Computed values

PET-OMat-S (machine-learned potential) run on ordered Ta0.5Nb0.5C (No. 12), (100)-oriented surface, 17.8 Å film finished: surface energy γ = 1.2 J/m²
LDA run on TiPtSi2 (Pmc21), (010) surface, 14.0 Å film finished: vacuum work function = 5.0 eV
AM05 run on InGaBAs3 (P3m1), neutral Ga-on-In antisite, 24-atom cell, from the pure elements (remark: doubtful: it includes the strain energy of another functional's geometry) finished: energy of formation = -0.5 eV
HSE06@PBE run on BiSbTe3 (No. 160), two-dimensional (2D) nanosheet, 3 layers finished: computed bandgap energy = 0.6 eV
PBEsol run on Mg4Zn3O7 (No. 8), neutral vacancy on the Zn sublattice (site 3 of 3), 28-atom cell finished: total spin magnetic moment of the cell = 2 μB, largest atomic spin magnetic moment = 0.244 μB
WC run on ZnBi (No. 61), (010)-oriented surface, 8.1 Å film (remark: doubtful: it includes the strain energy of another functional's geometry) finished: surface energy γ = 0.1 J/m²
PBE run on TiPt3Si4 (No. 6), Ge dopant on a Si site (site 2 of 4), 1 in 16 finished: substitution energy E_sub = 0.3 eV
PET-OMAD-S (machine-learned potential) run on B4AlSb2As3 (No. 44) finished: polycrystalline longitudinal sound velocity = 6.082 km/s, speed of sound (shear waves, polycrystal) = 3.675 km/s, θD^el = 471.0 K
PBEsol run on Ni8SnGeSi6 (No. 38) finished: DOS within ~0.4 eV of EF = 0.313 states/eV per atom, mixing energy relative to Ni4GeSi3 and Ni4SnSi3 in the Pmm2 structure = 4.222 meV per atom
PBE run on TaNb2HfC3 (No. 160), (11-20)-oriented surface, 6.3 Å film finished: surface energy γ = 3.0 J/m²
PBEsol run on WMoTe4, sheet finished: CBM depth below vacuum = 3.7 eV
PBEsol run on Sr2Zr7O16 (No. 148), neutral vacancy on the O sublattice (site 1 of 4), 25-atom cell, from the pure elements finished: energy of formation = 6.7 eV
PBEsol run on Zr3Cl4F2, two-dimensional (2D) nanosheet finished: CBM depth below vacuum = 2.9 eV
PBEsol run on ordered Cd0.875Zn0.125Se (No. 156), Ag dopant on a Cd site (site 5 of 7), 1 in 21 (remark: doubtful) finished: total spin magnetic moment of the cell = 0.398 μB, largest atomic spin magnetic moment = 0.056 μB
r2SCAN run on orthorhombic Ca2Si (Pnma), neutral Ca vacancy (3-fold site), 24-atom cell, Ca-rich finished: energy of formation = 2.9 eV
PBE run on Cd2PI (No. 156), neutral vacancy on the Cd sublattice (4-fold site), 36-atom cell (remark: doubtful: the moment doesn't fit the electron count, so bands are partly filled on this k-mesh) finished: total spin magnetic moment of the cell = 1 μB, largest atomic spin magnetic moment = 0.315 μB
PBEsol run on NiAs-type chromium monotelluride, (10-10)-oriented surface, 14.0 Å film finished: DOS within ~0.2 eV of EF = 0.680 states/eV per atom, spin polarization near the Fermi level = 41.90 %, largest atomic spin magnetic moment = 3.251 μB
PBE run on YInSc4Ga2N8 (No. 21) finished: mixing energy relative to YSc2GaN4 and InSc2GaN4 in the I-4m2 structure = -2.808 meV per atom, hole conductivity effective mass (directional harmonic mean) = 0.343 m_e
PBEsol run on AlBN2, two-dimensional (2D) nanosheet finished: CBM depth below vacuum = 1.5 eV
PBEsol run on PtNiSi2 (No. 31) finished: ΔHf = -0.7 eV atom⁻¹
revPBE run on Au3Cu (Pm-3m), Pt substituting for Cu, 1 in 8 finished: DOS within ~0.4 eV of EF = 0.295 states/eV per atom
PBEsol run on TiW2CN2 (No. 187) finished: lattice parameter a = 2.866 Å, unit cell dimension c = 8.368 Å, crystallographic density Dx = 12.71 g/cm3, mean NN distance = 2.153 Å, shortest interatomic contact = 2.143 Å
r2SCAN run on LiCuS (No. 194) finished: computed lowest direct bandgap = 1.309 eV
PBEsol run on ordered Hg0.5Zn0.5S (No. 156), Ga dopant on a Hg site, 11.1% Ga finished: computed width of the largest electronic gap close to EF = 0.468 eV, computed energy gap between occupied and unoccupied states = 0.000 eV
HSE06@PBE run on r-boron nitride (No. 160) finished: computed bandgap energy = 5.4 eV; vs experiment: optical gap 5.95 eV (3-layer polytype, 8 K, micro-photoluminescence)
PBEsol run on Si2CO6 (No. 5) finished: ΔHf = -2.2 eV atom⁻¹
vdW-DF-cx run on CaZnF4 (Cmmm), (010) surface, 3.5 Å film finished: CBM depth below vacuum = 2.8 eV
PBE run on Ti2SnGeO8 (No. 71) (remark: doubtful: the cell and its end members may not have kept one structure) finished: mixing energy relative to TiSnO4 and TiGeO4 in the Cmmm structure = 7.486 meV per atom
PBE+D3(BJ) run on LaTe3 (Cmcm), sheet, 2 layers (remark: doubtful) finished: DOS within ~0.2 eV of EF = 0.257 states/eV per atom
PBE run on In2AlGaMg2O8 (No. 6) finished: computed bandgap energy = 2.2 eV
LDA run on ordered Hf0.5Zr0.5O2 (No. 115), neutral vacancy on the O sublattice (next to 2 Zr), 24-atom cell, from the pure elements (remark: doubtful: it includes the strain energy of another functional's geometry) finished: energy of formation = 6.8 eV
PBEsol run on calcium diazenide (CaN2) (No. 139), C dopant on a N site, 25% C finished: DOS within ~0.4 eV of EF = 0.352 states/eV per atom